DFT results

At the DFT-r2SCAN level, ZrSiC2 (Pmm2) shows a density of 4.716 g/cm³, a mean distance to the nearest neighbour of 1.843 Å, a lattice constant a of 2.643 Å, a lattice constant b of 3.103 Å, a lattice constant c of 6.155 Å and a mean distance from the Zr site to its 2 nearest neighbours of 2.310 Å.
According to DD-PBE0, C2H3AgClN (P21/m) has a calculated smallest direct gap of 5.523 eV and a median energy of the optical transitions of 11.16 eV.
At the DFT-PBEsol level, Mn2FePd6 (Fmmm) (remark: not the ground state) shows a volume of 14.1 Å³/atom.
According to DFT-HSE06, Zr3Pt4As4 (I-42m) has a calculated smallest direct gap of 1.012 eV and a hole mass (harmonic mean over directions) of 0.318 m_e.
At the DFT-PBEsol level, Ge9Si2C (P3m1) shows a density of states within about 0.4 eV of the Fermi level of 0.118 states/eV per atom.
According to vdW-DF-cx, CdO (Pm-3m) (at 12 GPa) has a volume of 11.3 Å³/atom. As measured, CdO (Fm-3m) at ambient pressure has a volume of 12.95 Å³/atom (diffraction).
According to r²SCAN+rVV10, RuO2 (ruthenium dioxide) (P4_2/mnm) (-1% biaxial strain in the (001) plane) has a density of states within about 0.2 eV of the Fermi level of 0.490 states/eV per atom.
At the r²SCAN+D3(BJ) level, C12H12Br2Cl2CuN2 (P-1) (-1.5% biaxial strain in the (001) plane) shows a largest spin moment on one atom of 0.544 μB.
At the DFT (LDA) level, BaCaGeS4 (P2_1/m) shows a calculated smallest direct gap of 2.384 eV.
According to DFT-r2SCAN, Ir5Sn2 (P4/mmm) has a bulk modulus of 209 GPa.
According to DFT (LDA), C34H24Te2 (C2/c) has a hole mass (harmonic mean over directions) of 1.063 m_e.
At the DFT-r2SCAN level, Mg3MnO4 (Pmmm) shows a longitudinal speed of sound in a polycrystal of 8.725 km/s, a transverse speed of sound in a polycrystal of 5.179 km/s and an elastic Debye temperature of 800.5 K.